Benchmark for ErV2Al20 (Fd-3m)

Volume: calculated: r²SCAN 16.15 Å³/atom | experiment: 16.63 Å³/atom (diffraction)